Computed values

HSE06 hybrid DFT gives MnGaAl (P42/mmc) (remark: doubtful; without LO-TO splitting) a highest phonon wavenumber at q = 0 (without LO–TO splitting) of 353 cm⁻¹.

HSE06+D3(BJ) predicts that Ta2Se (P4/nmm) (+0.8% [100] uniaxial strain) (remark: without LO-TO splitting) has a highest phonon wavenumber at q = 0 (without LO–TO splitting) of 233 cm⁻¹.

r2SCAN meta-GGA gives CaWO4 (I41/a) (-2% uniaxial strain along [001]) (remark: without LO-TO splitting) a highest phonon wavenumber at q = 0 (without LO–TO splitting) of 926 cm⁻¹. Experiment gives unstrained CaWO4 (I41/a) a highest zone-centre phonon of 910 cm⁻¹ (spontaneous Raman).

GGA-PBEsol gives FeAsTe (P21/c) (remark: without LO-TO splitting) a highest phonon wavenumber at q = 0 (without LO–TO splitting) of 332 cm⁻¹.